First-principles data

| formula | symmetry | experiment | functional | remark | volume [Å³/atom] |
|---|---|---|---|---|---|
| KZnP | P-6m2 | KZnP (P63/mmc): volume = 24.48 Å³/atom (diffraction) | r2SCAN+rVV10 | - | 23.9 |
| Pd8AgZn2 | Immm | - | r2SCAN+SOC | - | 15.2 |
| ordered Cs0.5Rb0.5TcF6 | R-3m | - | GGA-PBEsol | - | 17.2 |
| VB3 | C2/m | - | HSEsol | - | 7.5 |
| ordered InAl0.5Ga0.5O3 | Cm | - | MACE-MPA-0+D3(BJ) (machine-learned potential) | - | 12.5 |
| ordered TiV2Mo0.5W0.5Si2 | Cm | - | GGA-PBEsol | - | 13.7 |
| IrRh2Co5 | C2221 | - | GGA-PBEsol | - | 11.7 |
| PdNiSn4 | P4/mmm | - | GGA-PBEsol | - | 21.1 |
| FrLiMgTe2 | I-4m2 | - | HSE | - | 34.8 |
| Mg2La2N2SO | Pm | - | MACE-MPA-0 (machine-learned potential) | - | 18.9 |
| TiSn2S6 | R-3 | - | DFT-LDA | doubtful: it relaxed to a cell whose proportions differ from the given one's by over 8% | 20.5 |
| FeCoNi4 | Pmm2 | - | GGA-PBEsol | - | 10.5 |